DFT results

crystal & space group & case & theory & calculated band gap [eV] & experimental value \\
\hline
WCo2Ni & - & (100) film, about 9 Å thick ({110} on the underlying tetragonal axes), with Ir for the outermost Co & hybrid DFT (HSE06) & 0.00 & - \\
La2O & P4/mmm & (110) surface, 10.2 Å film & HISS & 0.00 & - \\
NaBi$_{2}$NbO$_{6}$ & P2$_{1}$/c & (010) face, 6.0 Å thin film & GAM & 3.01 & - \\
ordered Hg$_{0.4}$Zn$_{0.6}$Se$_{0.8}$Te$_{0.2}$ & R3m & - & HSE03 & 0.49 & - \\
Y$_{2}$ScIn$_{3}$Se$_{6}$ & C2/m & (010) face, 6.0 Å thin film & HISS & 1.08 & - \\
BaLaS$_{2}$F & P4/nmm & (100) face, 6.3 Å thin film & DFT (r2SCAN) & 0.77 & - \\
YAl$_{3}$O$_{6}$ & C2/c & (001) face, 10.2 Å thin film & HSE12s & 5.57 & - \\
KScS$_{2}$ & R-3m & (11-20) face, 7.6 Å thin film & hybrid DFT (HSE06) & 3.26 & - \\
Ag$_{2}$HgSiOTe$_{2}$Se & Cm & - & DFT (r2SCAN) & 0.60 & - \\
Pt$_{2}$Pd$_{3}$Zn$_{2}$ & C2/m & (100) face, 13.1 Å thin film & hybrid DFT (HSE06) & 0.00 & - \\
La$_{3}$Ni$_{2}$N$_{3}$SbP & Cmcm & - & hybrid DFT (HSE06) & 0.00 & - \\
sudovikovite (platinum diselenide) & - & two-dimensional crystal, number of layers: 4 & LDA+SOC & 0.00 & PtSe2 (1T bilayer, P-3m1): band gap 0.62 eV (few layers, film, 2 layers, scanning tunneling spectroscopy) \\